compound & symmetry & case & functional & remark & result & measured \\
\hline
gamma-copper(I) iodide & F-43m, no. 216 & - & HSE06+D3 & - & theoretical Eg (direct) 2.74 eV & band gap 3.0 eV \\
rock-salt lanthanum nitride & - & - & r²SCAN+D3 & - & volume per atom 18.5 A^3/atom & volume 18.30 Å³/atom (diffraction) \\
cesium copper niobium selenide (Cs2CuNbSe4) & Fddd, no. 70 & - & revTPSS & - & volume per atom 34.3 A^3/atom & volume 33.39 Å³/atom (293 K, diffraction) \\
barium zirconium sulfide (Ba3Zr2S7) & P4_2/mnm, no. 136 & - & RPBE & - & formation enthalpy -1.84 eV per atom & - \\
1T-platinum disulfide & - & - & MS2 & without LO-TO splitting & ω_max(Γ) 341 cm-1 & PtS2 (P-3m1): highest zone-centre phonon 343 cm⁻¹ (film, Raman) \\
alamosite (lead metasilicate) & - & - & HSE06+D3 & - & cell length a 11.135 Å; b 6.986 Å; lattice constant c 12.880 Å; interaxial angle β 119.63 deg & a = 11.195, b = 7.037 Å (single crystal, single-crystal X-ray diffraction, on the paper's own axes) \\
rock-salt barium selenide & - & - & RPBE & - & volume per atom 38.4 A^3/atom & volume 35.94 Å³/atom (diffraction) \\
Cs3Sb2I9 & P-3m1 & on the r2SCAN+rVV10 structure & G0W0@PBE & - & theoretical Eg (direct) 2.30 eV & - \\
wulfenite (lead molybdate) & - & - & vdW-DF2 & - & B0 65 GPa & bulk modulus 64 GPa (scheelite, single crystal, single-crystal x-ray diffraction up to 4 GPa) \\
B1 holmium nitride & - & geometry: r2SCAN & DD-RSH-CAM & 4f levels left out & theoretical Eg (direct) 1.28 eV & HoN (Fm-3m): smallest direct gap 1.48 eV (film, optical spectroscopy) \\
Bi2Ge3O9 & P6_3/m, no. 176 & - & RPBE & - & formation enthalpy -1.38 eV per atom & - \\
1T-hafnium ditelluride & - & - & OFR2 & - & cell length a 3.947 Å; lattice constant c 6.769 Å & a = 3.949, c = 6.651 Å (octahedral, metal-rich sample) \\